| Compound | Symmetry | Case | Method | Cell volume per atom [A^3/atom] | experiment |
|---|---|---|---|---|---|
| MoIr | P-3m1 | - | PBEsol | 14.8 | MoIr (Pmma): volume = 14.64 Å³/atom (diffraction) |
| Ba2AsTaO6 | P4/mmm | - | MACE-MPA-0 (machine-learned potential) | 14.6 | - |
| ordered Hf0.75Ti0.25O2 | Amm2 | - | PET-OMat-S (machine-learned potential) | 11.0 | - |
| EuY3Pd4Ge4 | Pmmn | - | PBE+U | 20.2 | - |
| LiCo2O4 | Imma | - | r²SCAN | 9.1 | - |
| Ti7Nb2 | P-6m2 | - | PBE | 17.4 | - |
| Ba2NbTiO6 | P4/mmm | - | PBEsol | 13.0 | - |
| Ce2MnN2Cl2 | I4/mmm | - | MACE-MPA-0 (machine-learned potential) | 17.3 | - |
| Ge4S2SeTe | I-4m2 | pressurized to 2 GPa | PBE | 21.9 | - |
| Rh3Cu3Al2 | R-3m | pressurized to 2 GPa | PET-MAD-S 1.6 (machine-learned potential) | 13.0 | - |
| InB3P4 | P-43m | - | revTPSS | 14.8 | - |
| Cs2SnI6 | Fm-3m | - | LDA | 40.7 | volume = 43.67 Å³/atom (293 K, diffraction) |
| Zr3C | P6322 | - | SevenNet-0 (machine-learned potential) | 19.2 | - |
| LiNbO3 | R3m | - | PBE | 12.7 | LiNbO3 (R3c): volume = 10.55 Å³/atom (diffraction) |
| cubic perovskite SrFeO3 | Pm-3m | spins ferromagnetic | PBE | 11.4 | - |
| Pd3Ga2Sn2 | Cm | - | SevenNet-l3i5 (machine-learned potential) | 19.4 | - |
| Ca4V2O9 | P63/m | - | PBE+U | 13.2 | - |
| anti-CdI2-type CTa2 | - | - | r²SCAN | 13.8 | volume = 13.77 Å³/atom (293 K, diffraction) |
| Cs2Pb2ClBr5 | Fmm2 | - | r²SCAN | 39.4 | - |
| SiC | P3m1 | - | PBEsol | 10.9 | SiC (R3m): volume = 10.36 Å³/atom (diffraction) |
| Sr2ZrTiO6 | I4/m | - | r2SCAN+rVV10 | 12.8 | - |
| Sc2InAlO6 | R3 | - | MACE-MPA-0 (machine-learned potential) | 11.4 | - |
| chalcopyrite CdGeP2 | I-42d | - | r²SCAN | 22.5 | volume = 22.15 Å³/atom (diffraction) |
| cubic ScF3 | - | - | SCAN | 16.3 | volume = 16.15 Å³/atom (300 K, diffraction) |